Within WC, PbSc₂SnO₆ (lead scandium tin oxide) (R3) is found to have a theoretical smallest direct gap of 2.279 eV.
Within PBEsol, Al3 As3 In2 P2 (Imm2) (remark: doubtful) is found to have an ε(0) of 12.8.
Cd3 Hg1 Mg1 Se1 Te4 (Cm) was studied in PBEsol, where its hole effective mass (harmonic mean over directions) equals 0.143 m₀, its highest Gamma-point phonon wavenumber of the calculated cell equals 253.7 cm⁻¹ and its energy relative to the composition-weighted average of Cd₄HgSeTe₄ and Mg₄HgSeTe₄ in their Imm2 forms equals 5.907 meV per atom.
MgHg3S4 (P3m1) (+4.5% shear strain between [1-100] and [0001]) was studied in PBEsol0, where its theoretical smallest direct gap equals 1.543 eV.
Ca₂AgInSe₄ (calcium silver indium selenide) (I4̄2m) was studied in PET-OMAD-S (machine-learned potential), where its V/N equals 30.7 Å^3/atom.
Ti3Sb (Pm-3n) was studied in r2SCAN, where its mean density of states in a window of roughly ±0.4 eV centred on EF equals 1.402 states/eV per atom and its highest Gamma-point phonon wavenumber of the calculated cell equals 316.0 cm⁻¹.
Within PBEsol, CrC₄ (chromium carbide) (P4/mnc) is found to have a formation energy of 0.90 eV atom⁻¹.
CdI2-type GeI2 (P-3m1) (+1.5% biaxial strain in the (0001) plane, other dimensions held) was studied in rVV10, where its theoretical bandgap energy equals 1.82 eV. Experimentally, unstrained GeI2 (P-3m1) has a band gap of 2.59 eV (optical measurement).
Within PBEsol, Mg2InNbO6 (R3) (on the lattice of Mg2LaNbO6) (remark: without LO-TO splitting) is found to have a highest-frequency Γ mode without LO–TO splitting of 701 cm⁻¹.
CaCdAl₈O₁₄ (calcium cadmium aluminum oxide) (C2) was studied in HISS, where its theoretical bandgap energy equals 6.20 eV.
Within LDA, LiYSSe (R3m) is found to have an ε(0) of 17.8.
Br4 O4 Ti1 Zr1 (C2) was studied in PBEsol+DMFT, where its maximum long-time d-shell magnetic moment in the paramagnetic phase equals 0.000 Bohr magnetons and its instantaneous d-shell moment (maximum over sites) equals 1.265 Bohr magnetons.
Ga2AlP2As (I-4m2) was studied in PBEsol (remark: doubtful), where its electron effective mass m* equals 0.36 m₀.
MgZn2O3 (P3m1) (+3% biaxial strain in the (0001) plane) was studied in r2SCAN, where its strain energy equals 16.69 meV per atom and its mean in-plane stress σ∥ (positive = tensile) equals 7.439 GPa.
Within MACE-MPA-0 (machine-learned potential), Rb₃CuI₂ (rubidium copper iodide) (Immm) is found to have a lowest optical-branch frequency at the BZ center (negative for an imaginary mode) of 30.33 cm⁻¹.
Within LDA, Ge1 Se1 Sn1 Te1 (P2₁/m) ([010] axis strained uniaxially by +1%) is found to have a strain energy of 0.493 meV per atom and a uniaxial stress (tension positive) of 0.593 GPa.
Within PBEsol, Ba4 Br1 Cl1 P2 (P2/m) (remark: doubtful) is found to have an ε(0) of 16.5.
Within BEEF-vdW, KSbTe2 (C2/c) is found to have a V/N of 43.1 Å^3/atom.
Within r2SCAN+SOC, the Hf-Rh-Ga compound Hf₂RhGa (P4/mmm) is found to have a V/N of 17.7 Å^3/atom.
TaTi3CN (Cm) was studied in r2SCAN, where its formation energy equals -1.02 eV atom⁻¹.
Cd1 Hg1 Se1 Te1 (R3m) ((0001) in-plane biaxial strain of +1%) was studied in HSE06, where its V/N equals 32.6 Å^3/atom.
Within HSE06, Fe₂Si (iron silicide) (P3̄m1) ([0001], [112̄0] shear strain component = +1.5%) is found to have a magnetic moment per atom of 1.65 Bohr magnetons per atom.
Within PET-MAD-S 1.6 (machine-learned potential), GaAlAs₂ (gallium aluminum arsenide) (P3m1) ((0001) in-plane biaxial strain of +0.5%) is found to have a strain energy of 0.562 meV per atom and a mean in-plane stress σ∥ (positive = tensile) of 0.780 GPa.
AgGeSb (F-43m) was studied in PET-OMAD-S (machine-learned potential), where its V/N equals 22.9 Å^3/atom.
Within r2SCAN, Ba1 Ga2 Po4 (I422) is found to have a crystal density of 6.889 g cm⁻³, a mean distance to the closest neighbouring atom of 2.882 angstrom, an a-axis length of 8.797 angstrom, a lattice parameter c of 6.932 angstrom and an average distance d_avg from Ga to the 4 nearest atoms of 2.747 angstrom.
Ba₂ZrPbO₆ (barium zirconium lead oxide) (I4/m) was studied in PBEsol, where its direction-averaged optical dielectric constant equals 5.307, its polarization-averaged long-wavelength refractive index equals 2.304, its birefringence (ne − no) equals 0.025 and its lowest optical-branch frequency at the BZ center (negative for an imaginary mode) equals 15.79 cm⁻¹.
Within HSE06+D3(BJ), GaBr₂ (gallium bromide) (C2/m) is found to have a highest Gamma-point phonon wavenumber of the calculated cell of 324.4 cm⁻¹.
MoRh2Al (P4/mmm) was studied in PBEsol, where its formation energy equals -0.62 eV atom⁻¹.
Al1 In5 P4 Sb2 (P3m1) ([11̄00] axis strained uniaxially by -0.75%) was studied in PBE0 (remark: doubtful), where its theoretical bandgap energy equals 0.36 eV.
Within PBEsol, the Ba-Ni-Ga compound BaNiGa₂ (R3̄m) is found to have a mean density of states in a window of roughly ±0.2 eV centred on EF of 0.742 states/eV per atom, a Fermi-surface average of vF of 4.393 10⁵ m/s, a polarization-averaged intraband plasma energy of 4.744 eV, a free-carrier plasma energy in the ab plane of 5.351 eV, a free-carrier plasma energy in the c direction of 3.203 eV and a direction-averaged resistivity scaling figure of merit (ρ0λ) of 11.73 10⁻¹⁶ Ω m².
Within r2SCAN, ScAl₂N₃ (scandium aluminum nitride) (P6̄m2) ([11̄00] axis strained uniaxially by +0.75%) is found to have a strain energy of 0.312 meV per atom and a uniaxial stress (tension positive) of 1.309 GPa.
Within r2SCAN, CsAcSe₂ (cesium actinium selenide) (P6₃/mmc) is found to have a formation energy of -2.11 eV atom⁻¹.